{"formula": "GaAlO3", "sg": "R-3", "xc": "DFT (PBE)", "calculated energy gap [eV]": 3.74, "experiment": "GaAlO3 (alloy, R-3c): band gap = 6.45 eV (film, XPS energy-loss onset)"}
{"formula": "AlSc2YN4", "sg": "R3m, No. 160", "xc": "DFT (LDA)", "bulk elastic modulus [GPa]": 219}
{"formula": "P-gold monobromide", "case": "sheet, 2-layer", "xc": "HSE06@PBE", "E_vac − E_CBM [eV]": 3.25}
{"formula": "ordered Sn0.125Si0.875", "sg": "Amm2, No. 38", "case": "point defect Si_Sn^{0}, cell size N_atoms = 32", "xc": "DFT (PBEsol)", "mean radial shift ⟨Δr⟩ of the defect's first neighbours (negative if inward) [angstrom]": -0.167, "largest atomic shift in the host crystal [angstrom]": 0.181}